Q: What does LDA+SOC give for PtIn$_{2}$ (Fm-3m)?
A: The density of states N(E) averaged over approximately E$_{F}$ ± 0.2 eV is 0.375 states/eV per atom and the mean carrier speed at the Fermi energy is 11.03 10⁵ m/s.

Task: estimate the PET-OMat-S (machine-learned potential) result for ordered Mg$_{0.5}$Zn$_{0.5}$Se (I-42d).
Answer: formation energy from the elements -0.97 eV atom⁻¹

Q: What does vdW-DF-C09 give for MoFe$_{3}$Si$_{2}$ (P4/mmm) (-0.8% uniaxial strain along [001])?
A: The density of states N(E) averaged over approximately E$_{F}$ ± 0.2 eV is 0.545 states/eV per atom, the strain-induced change in total energy is 0.224 meV/atom and the axial stress under uniaxial loading (tensile positive) is -1.372 GPa.

Task: estimate the LDA result for double perovskite NaLa$_{2}$TaO$_{6}$ (remark: doubtful: it includes the strain energy of another functional's geometry).
Answer: formation energy from the elements -3.44 eV atom⁻¹

Q: What does TPSS give for TaIrSi (F-43m) (-1.5% biaxial strain in the (001) plane)?
A: The average volume per atom is 17.1 Å3/atom.
As measured, unstrained TaIrSi (Pnma) has a volume of 14.64 Å³/atom (diffraction).

Q: What does LDA give for stannite-type copper zinc germanium sulfide (+2.4% uniaxial strain along [001])?
A: The average volume per atom is 17.8 Å3/atom.

Task: estimate the HLE17 result for BaIrGe (P4/nmm) (-3% biaxial strain in the (001) plane).
Answer: calculated band-gap energy 0.00 eV

Q: What does r²SCAN give for 4H-SiC (at 10 GPa)?
A: The relative change in volume ΔV/V$_{0}$ is -3.984 %.